{"formula": "Rb3CuI2 (rubidium copper iodide)", "sg": "Immm", "xc": "GGA-PBEsol", "polycrystalline transverse sound velocity [km s⁻¹]": 1.185, "θD^el [K]": 109.4}
{"formula": "MgZnCd5O7 (magnesium zinc cadmium oxide)", "sg": "Cm", "xc": "GGA-PBEsol", "polycrystalline transverse sound velocity [km s⁻¹]": 1.879, "θD^el [K]": 258.7}
{"formula": "Sc5InN6 (scandium indium nitride)", "sg": "Pmmm", "xc": "GGA-PBEsol", "polycrystalline transverse sound velocity [km s⁻¹]": 5.335, "θD^el [K]": 779.7}
{"formula": "La-Fe-Ru-Co compound La3Fe2RuCo6", "sg": "C2/m", "xc": "SevenNet-0 (machine-learned potential)", "polycrystalline transverse sound velocity [km s⁻¹]": 1.879, "θD^el [K]": 240.8}
{"formula": "WHfTiO6 (tungsten hafnium titanium oxide)", "sg": "P1", "xc": "PET-OMat-S (machine-learned potential)", "polycrystalline transverse sound velocity [km s⁻¹]": 1.715, "θD^el [K]": 208.4}
{"formula": "Mg2ZnIn2Se6 (magnesium zinc indium selenide)", "sg": "P1", "xc": "GGA-PBEsol", "polycrystalline transverse sound velocity [km s⁻¹]": 1.840, "θD^el [K]": 204.8, "hole effective mass (harmonic mean over directions) [m0]": 0.378}
{"formula": "V-Cr-Mo compound V3CrMo", "sg": "Cmcm", "xc": "PET-OMat-S (machine-learned potential)", "polycrystalline transverse sound velocity [km s⁻¹]": 2.213, "θD^el [K]": 314.2}
{"formula": "YCuSnSe3 (yttrium copper tin selenide)", "sg": "Ama2", "xc": "r²SCAN", "polycrystalline transverse sound velocity [km s⁻¹]": 1.843, "θD^el [K]": 210.1}
{"formula": "InAl3P3Sb", "sg": "P3m1", "xc": "rev-vdW-DF2", "polycrystalline transverse sound velocity [km s⁻¹]": 3.195, "θD^el [K]": 365.4}
{"formula": "Sr2MgSb2 (strontium magnesium antimonide)", "sg": "Cmc21", "xc": "GGA-PBEsol", "polycrystalline transverse sound velocity [km s⁻¹]": 2.101, "θD^el [K]": 216.5}
{"formula": "GaAl4As2Sb3", "sg": "I-4m2", "xc": "r²SCAN", "polycrystalline transverse sound velocity [km s⁻¹]": 2.910, "θD^el [K]": 321.8}
{"formula": "Mg2AlB6 (magnesium aluminum boride)", "sg": "R-3m", "xc": "PET-OMAD-S (machine-learned potential)", "polycrystalline transverse sound velocity [km s⁻¹]": 6.661, "θD^el [K]": 1049}
{"formula": "Cd2BeSeTe2", "sg": "Imm2", "xc": "GGA-PBEsol", "polycrystalline transverse sound velocity [km s⁻¹]": 1.812, "θD^el [K]": 200.0}
{"formula": "Hf5TiS6 (hafnium titanium sulfide)", "sg": "P-62m", "xc": "PET-OMAD-S (machine-learned potential)", "polycrystalline transverse sound velocity [km s⁻¹]": 3.284, "θD^el [K]": 426.8}
{"formula": "Ti-Al compound TiAl3", "sg": "P63/mmc", "xc": "GGA-PBEsol", "polycrystalline transverse sound velocity [km s⁻¹]": 4.597, "θD^el [K]": 607.7, "measured": "TiAl3 (I4/mmm): Debye temperature 681 K (single crystal, 295 K, from elastic constants, ultrasonic velocities)"}
{"formula": "Sr2CdSi (strontium cadmium silicide)", "sg": "Amm2", "xc": "HSE", "polycrystalline transverse sound velocity [km s⁻¹]": 2.283, "θD^el [K]": 236.6}
{"formula": "TiV2SiC4", "sg": "Pmm2", "xc": "PET-MAD-S 1.6 (machine-learned potential)", "polycrystalline transverse sound velocity [km s⁻¹]": 4.462, "θD^el [K]": 657.7}
{"formula": "Ti4B3C", "sg": "Cm", "xc": "GGA-PBEsol", "polycrystalline transverse sound velocity [km s⁻¹]": 6.528, "θD^el [K]": 991.6}
{"formula": "ZnScTlSSe3", "sg": "P1", "xc": "GGA-PBEsol", "polycrystalline transverse sound velocity [km s⁻¹]": 1.460, "θD^el [K]": 164.0}
{"formula": "GdTi2Mn3", "sg": "P4/mmm", "xc": "r²SCAN", "remark": "not the ground state; doubtful", "polycrystalline transverse sound velocity [km s⁻¹]": 2.354, "θD^el [K]": 297.5}
{"formula": "GaAlSTe2", "sg": "Cc", "xc": "GGA-PBEsol", "polycrystalline transverse sound velocity [km s⁻¹]": 1.939, "θD^el [K]": 209.9}
{"formula": "Mn3PtC (manganese platinum carbide)", "sg": "P-4m2", "xc": "GGA-PBEsol", "polycrystalline transverse sound velocity [km s⁻¹]": 3.191, "θD^el [K]": 470.6}
{"formula": "Hf-Ti-In compound HfTi2In", "sg": "Pmmm", "xc": "HSE", "polycrystalline transverse sound velocity [km s⁻¹]": 2.535, "θD^el [K]": 312.7}
{"formula": "Ti-Zn-Al-In compound Ti3ZnAlIn", "sg": "I4/mmm", "xc": "SevenNet-l3i5 (machine-learned potential)", "polycrystalline transverse sound velocity [km s⁻¹]": 2.452, "θD^el [K]": 320.1}
{"formula": "Ca4Te3O", "sg": "Pm-3m", "xc": "LDA", "polycrystalline transverse sound velocity [km s⁻¹]": 2.679, "θD^el [K]": 295.5}
{"formula": "Ba3SrZn2P2Sb2", "sg": "Pm", "xc": "HSE", "polycrystalline transverse sound velocity [km s⁻¹]": 1.890, "θD^el [K]": 194.7}
{"formula": "Sr2Ca2Ru4Si3Ge", "sg": "I4mm", "xc": "PET-OMAD-S (machine-learned potential)", "polycrystalline transverse sound velocity [km s⁻¹]": 2.653, "θD^el [K]": 317.4}
{"formula": "Ta3Os2RuFe3Zn3", "sg": "Imm2", "xc": "PET-OMat-S (machine-learned potential)", "polycrystalline transverse sound velocity [km s⁻¹]": 2.394, "θD^el [K]": 330.3}
{"formula": "Mg4Pt3AuSb4 (magnesium platinum gold antimonide)", "sg": "P-43m", "xc": "PET-OMAD-S (machine-learned potential)", "polycrystalline transverse sound velocity [km s⁻¹]": 1.985, "θD^el [K]": 240.0}
{"formula": "Ti-Mn-Al-Ga compound TiMnAlGa", "sg": "I4/mmm", "xc": "r²SCAN", "remark": "doubtful", "polycrystalline transverse sound velocity [km s⁻¹]": 3.592, "θD^el [K]": 481.4}
{"formula": "Sr3Ca3Pt3Ag2Au", "sg": "C2", "xc": "SevenNet-0 (machine-learned potential)", "polycrystalline transverse sound velocity [km s⁻¹]": 1.545, "θD^el [K]": 172.5}
{"formula": "K2ThSnS4 (potassium thorium tin sulfide)", "sg": "P2/m", "xc": "GGA-PBEsol", "polycrystalline transverse sound velocity [km s⁻¹]": 2.331, "θD^el [K]": 256.4}